First-principles data

According to HSE06@PBE, fluorite-type BaF2 (P = 4 GPa) has a calculated smallest direct gap of 9.367 eV. As measured, BaF2 (Fm-3m) at ambient pressure has a smallest direct gap of 11.0 eV (far-UV reflectance).
At the LDA level, antifluorite Na2O shows a calculated smallest direct gap of 2.144 eV.
According to PET-OMAD-S (machine-learned potential), fcc Hf has a volume of 21.6 Å³/atom. As measured, Hf (P63/mmc) has a volume of 22.35 Å³/atom (diffraction).
According to PBEsol, wurtzite CdS (P63mc) (biaxially strained by +1% in the (0001) plane) has a volume of 25.1 Å³/atom. Experiment gives unstrained CdS (P63mc) a volume of 25.12 Å³/atom (diffraction).
At the PBEsol level, Ti2MoCN2 (P3m1) shows a lowest optical phonon at the zone centre (negative if imaginary) of 142.5 cm⁻¹.
According to PBEsol, wurtzite BeS has a volume of 14.2 Å³/atom.
According to PBEsol, MgCu2S2 (magnesium copper sulfide) (I4/mmm) has a density of states within about 0.2 eV of the Fermi level of 0.030 states/eV per atom.
At the PBEsol level, intermetallic SrAl4 (I4/mmm) (at the lattice parameters of SrGa4) shows a density of states within about 0.2 eV of the Fermi level of 0.260 states/eV per atom.
At the PBE+D3(BJ) level, K3AuO (Pm-3m) shows a volume of 28.3 Å³/atom. In experiments on it, the volume is 28.78 Å³/atom (diffraction).
At the PBEsol level, HfZr2C3 (hafnium zirconium carbide) (I4/mmm) shows an elastic constant C33 of 514.6 GPa, an elastic constant C44 of 160.5 GPa, a Poisson's ratio (Hill average) of 0.206, a longitudinal speed of sound in a polycrystal of 7.392 km/s, a transverse speed of sound in a polycrystal of 4.495 km/s and an elastic Debye temperature of 636.0 K.
At the PBEsol level, cubic perovskite CsHgF3 shows an electron effective mass of 0.31 m_e.
According to r2SCAN, intermetallic NiCuAl2 (P4/mmm) has an elastic constant C13 of 132.1 GPa, an elastic constant C33 of 198.0 GPa, an elastic constant C44 of 125.3 GPa, a Drude plasma energy (mean over directions) of 6.706 eV, a Drude plasma energy (in the basal plane) of 6.940 eV and a Drude plasma energy (along c) of 6.211 eV.